Calculated properties

r2SCAN and r2SCAN+rVV10 gives ZrSnO$_3$ in R$\bar{3}$, #148 an electronic permittivity of 4.59, an ionic permittivity of 11.1, a refractive index of 2.14, a birefringence of 0.178, a reflectance below the gap of 0.132 and an electronic polarisability of 11.2 Å³ per formula unit.
HSE06 predicts that Au3TaTe4 in P-43m has an electronic permittivity of 8.64, a refractive index of 2.94, a birefringence of 0.000, a reflectance below the gap of 0.242 and an electronic polarisability of 41.1 Å³ per formula unit.
HSE06 gives Lu3Y13O24 in C2 an electronic permittivity of 3.56, a refractive index of 1.89, a birefringence of 0.002, a reflectance below the gap of 0.094 and an electronic polarisability of 64.8 Å³ per formula unit.
r2SCAN and HSE06 gives Ba$_2$CuTaO$_6$ in Fm$\bar{3}$m, #225 an electronic permittivity of 7.59, an ionic permittivity of 27.0, a refractive index of 2.75, a birefringence of 0.000, a reflectance below the gap of 0.218 and an electronic polarisability of 21.5 Å³ per formula unit.
r2SCAN and HSE06 predicts that K$_3$ReClF$_6$ in P4/mbm, #127 (remark: has imaginary modes) has an electronic permittivity of 2.15, a refractive index of 1.47, a birefringence of 0.022, a reflectance below the gap of 0.036, an electronic polarisability of 13.3 Å³ per formula unit and a highest polar longitudinal frequency of 576 cm-1.
HSE06 predicts that CaSbF5 in Cc has an electronic permittivity of 2.27, a refractive index of 1.51, a birefringence of 0.056, a reflectance below the gap of 0.041 and an electronic polarisability of 8.27 Å³ per formula unit.
HSE06 predicts that PtGeSe$_3$ in C2/m, #12 has an electronic permittivity of 7.84, a refractive index of 2.80, a birefringence of 0.576, a reflectance below the gap of 0.224 and an electronic polarisability of 20.5 Å³ per formula unit.
HSE06 gives TiOF$_2$ in C222$_1$, #20 an electronic permittivity of 3.42, a refractive index of 1.85, a birefringence of 0.255, a reflectance below the gap of 0.089 and an electronic polarisability of 5.15 Å³ per formula unit.
HSE06 predicts that K$_3$Au$_3$Sb$_2$ in R$\bar{3}$m, #166 has an electronic permittivity of 9.09, a refractive index of 3.01, a birefringence of 0.294, a reflectance below the gap of 0.252 and an electronic polarisability of 41.0 Å³ per formula unit.
HSE06 gives bütschliite K$_2$Ca(CO$_3$)$_2$ an electronic permittivity of 2.40, a refractive index of 1.55, a birefringence of 0.150, a reflectance below the gap of 0.047 and an electronic polarisability of 11.4 Å³ per formula unit. Experimentally, it has a refractive index of 1.453 (at 589 nm, along c).
HSE06 predicts that SrSnSe$_2$ in Cm, #8 has an electronic permittivity of 11.2, a refractive index of 3.34, a birefringence of 0.601, a reflectance below the gap of 0.291 and an electronic polarisability of 21.7 Å³ per formula unit.
HSE06 gives SiO$_2$ in I$\bar{4}$2d, #122 an electronic permittivity of 2.12, a refractive index of 1.46, a birefringence of 0.003, a reflectance below the gap of 0.034 and an electronic polarisability of 2.90 Å³ per formula unit. Experiment gives SiO2 (amorphous) an electronic permittivity of 2.1. Experiment gives SiO2 (quartz (amethyst), P3121) a size of the birefringence of 0.009 (single crystal). Experiment gives SiO2 (quartz, P3121) a refractive index of 1.544 (at 589 nm, birefringent).
HSE06 gives hilgardite-1A (Ca$_2$B$_5$O$_9$Cl·H$_2$O) an electronic permittivity of 2.67, a refractive index of 1.64, a birefringence of 0.046, a reflectance below the gap of 0.058 and an electronic polarisability of 17.6 Å³ per formula unit. Experimentally, Ca2B5O9Cl·H2O (P1) has a refractive index of 1.636 (hilgardite, triclinic, single crystal, at 589 nm).
r2SCAN and r2SCAN+rVV10 gives Ba$_6$PtS$_5$ in C2/m, #12 an electronic permittivity of 5.00, an ionic permittivity of 8.14, a refractive index of 2.24, a birefringence of 0.001, a reflectance below the gap of 0.146 and an electronic polarisability of 53.2 Å³ per formula unit.
r²SCAN gives BaTaSbO$_6$ in P$\bar{3}$1c, #163 an electronic permittivity of 3.52, an ionic permittivity of 9.02, a refractive index of 1.88, a birefringence of 0.214, a reflectance below the gap of 0.093 and an electronic polarisability of 15.5 Å³ per formula unit.
HSE06 gives Na3SrB5O10 in P-1 an electronic permittivity of 2.37, a refractive index of 1.54, a birefringence of 0.046, a reflectance below the gap of 0.045 and an electronic polarisability of 16.6 Å³ per formula unit.
HSE06 predicts that Ba2AgWO6 in C2/m has an electronic permittivity of 5.95, a refractive index of 2.44, a birefringence of 0.579, a reflectance below the gap of 0.175 and an electronic polarisability of 21.7 Å³ per formula unit.
HSE06 gives Y$_2$SiO$_5$ in P2$_1$/c, #14 an electronic permittivity of 3.36, a refractive index of 1.83, a birefringence of 0.028, a reflectance below the gap of 0.086 and an electronic polarisability of 10.5 Å³ per formula unit. Experiment gives Y2SiO5 (C2/c) an electronic permittivity of 3.16 (greatest principal value, infrared generalized ellipsometry). Experiment gives Y2SiO5 (monoclinic C, C2/c) a refractive index of 1.8 (single crystal).
r2SCAN+U and HSE06 gives Ba3NiSb2O9 in P63/mmc an electronic permittivity of 3.83, an ionic permittivity of 13.3, a refractive index of 1.96, a birefringence of 0.032, a reflectance below the gap of 0.105 and an electronic polarisability of 24.8 Å³ per formula unit.
r2SCAN+U and HSE06 gives NaCrW$_2$O$_8$ in P2/c, #13 an electronic permittivity of 4.16, an ionic permittivity of 8.44, a refractive index of 2.04, a birefringence of 0.281, a reflectance below the gap of 0.117 and an electronic polarisability of 17.0 Å³ per formula unit.
HSE06 gives LaFeN3 in P-1 an electronic permittivity of 16.9, a refractive index of 4.11, a birefringence of 2.596, a reflectance below the gap of 0.370 and an electronic polarisability of 13.3 Å³ per formula unit.
HSE06 predicts that Ag$_2$Cr$_2$TiSe$_6$ in P$\bar{3}$1m, #162 has an electronic permittivity of 12.0, a refractive index of 3.47, a birefringence of 0.543, a reflectance below the gap of 0.305 and an electronic polarisability of 43.6 Å³ per formula unit.
HSE06 gives CuWO$_4$ in P$\bar{1}$, #2 an electronic permittivity of 3.78, a refractive index of 1.95, a birefringence of 0.169, a reflectance below the gap of 0.103 and an electronic polarisability of 9.79 Å³ per formula unit.
HSE06 gives RbLaW$_2$O$_8$ in C2/m, #12 an electronic permittivity of 3.67, a refractive index of 1.92, a birefringence of 0.057, a reflectance below the gap of 0.099 and an electronic polarisability of 19.8 Å³ per formula unit.